Benchmark for URu4B4 (I41/acd)

Volume. Calculations give 11.64 Å³/atom with r2SCAN. Measurements give 11.58 Å³/atom (diffraction).